Calculations on orthorhombic manganese(II) niobate (MnNb₂O₆) (Pbcn) with r2SCANh yield a computed least direct gap of 3.26 eV.
Calculations on tetragonal CsAuCl₃ perovskite (I4/mmm) with HSE06, corrected for spin-orbit coupling yield a computed least direct gap of 1.82 eV.
With r2SCAN, we obtain for monoclinic KZn₄(BO₃)₃ (P2/c) a computed least direct gap of 3.43 eV.
In experiments on CdIn2S4 (Fd-3m), the smallest direct gap is 2.62 eV (spinel, 300 K, allowed transition, optical). Calculations on CdIn2S4 (Fd-3m) (on the r2SCAN structure) with CAM-B3LYP yield a computed least direct gap of 4.90 eV.
Measurements on V2O5 (Pmmn) find a smallest direct gap of 2.3 eV (powder, diffuse reflectance). Calculations on shcherbinaite (divanadium pentoxide) (on the r2SCAN+rVV10 structure) with PBE0 yield a computed least direct gap of 4.40 eV.
Measurements on Cs2HgSn3S8 (P212121) find a band gap of 2.72 eV (orthorhombic). Calculations on orthorhombic Cs₂HgSn₃S₈ (P2₁2₁2₁) with B3LYP (remark: it relaxed far from the starting structure) yield a computed least direct gap of 3.10 eV.
Calculations on orthorhombic BaCoF₄ (Cmc2₁) with r2SCAN0 yield a computed least direct gap of 6.78 eV.
Calculations on rhombohedral boron subphosphide (B₆P) (R3̄m) (on the r2SCAN structure) with HISS yield a computed least direct gap of 3.95 eV.